{"formula": "trigonal CSi3", "sg": "P3m1", "xc": "LDA", "remark": "doubtful: it includes the strain energy of another functional's geometry", "E_form [eV/atom]": 0.29}
{"formula": "cubic Sn3Si5", "sg": "P-43m", "xc": "SevenNet-l3i5 (machine-learned potential)", "E_form [eV/atom]": 0.17}
{"formula": "orthorhombic ZnGeN2", "xc": "MACE-MPA-0 (machine-learned potential)", "E_form [eV/atom]": -0.25}
{"formula": "orthorhombic ReK2I3Cl3", "sg": "Fmm2", "xc": "RPBE", "remark": "doubtful: it includes the strain energy of another functional's geometry", "E_form [eV/atom]": -1.10}
{"formula": "Mo2WC3", "sg": "R32", "xc": "optB86b-vdW", "E_form [eV/atom]": -0.23}
{"formula": "monoclinic BiSnSbTe4", "sg": "C2/m", "xc": "rev-vdW-DF2", "E_form [eV/atom]": -0.21}
{"formula": "trigonal Sn2AuNi", "sg": "P-3m1", "xc": "rSCAN", "remark": "doubtful: it includes the strain energy of another functional's geometry", "E_form [eV/atom]": -0.17}
{"formula": "tetragonal Ba5Si3", "sg": "P4/ncc", "xc": "PBEsol", "E_form [eV/atom]": -0.40, "lab value": "formation enthalpy -339 kJ/mol (give or take 0.054, by Knudsen effusion)"}
{"formula": "monoclinic Nb2Y3La3O14", "sg": "Pm", "xc": "r2SCAN", "E_form [eV/atom]": -3.69}
{"formula": "rhombohedral InLiRbCsCl6", "sg": "R3m", "xc": "PBEsol", "E_form [eV/atom]": -1.70}
{"formula": "monoclinic In4Mg2SbAs", "sg": "Cc", "xc": "LAK", "remark": "doubtful: it includes the strain energy of another functional's geometry", "E_form [eV/atom]": -0.04}
{"formula": "rhombohedral ZnCdGe2O6", "sg": "R3", "xc": "MACE-MPA-0 (machine-learned potential)", "E_form [eV/atom]": -1.63}